Computed values

Experimentally, unstrained Ru2B3 (P63/mmc) has a volume of 9.36 Å³/atom (diffraction). At the PBEsol level, Ru2B3 (P63/mmc) (-1% biaxial strain in the (11-20) plane) shows a volume of 9.1 Å³ per atom.
According to MACE-MPA-0 (machine-learned potential), SnZn$_{3}$SeTe$_{3}$ (R3m) has a volume of 24.8 Å³ per atom.
At the CHGNet 0.3.0+D3(BJ) (machine-learned potential) level, GaInSSe (R3m) ((0001) plane strained biaxially by +0.8%) shows a volume of 24.8 Å³ per atom.
According to LAK, W2AuAl (I4/mmm) has a volume of 16.2 Å³ per atom.
At the r²SCAN+D3(BJ) level, SnHfSe$_{4}$ (P$\bar{1}$) shows a volume of 26.3 Å³ per atom.
According to r2SCAN, AgNi$_{2}$S$_{4}$ (Fd$\bar{3}$m) has a volume of 16.9 Å³ per atom.
According to PBEsol, In$_{9}$Ir$_{2}$Sr (P6/mmm) ((11$\bar{2}$0) plane strained biaxially by -1.2%) has a volume of 23.6 Å³ per atom.
According to EAM (force field), Cu$_{2}$PdFe (I$\bar{4}$m2) has a volume of 12.7 Å³ per atom.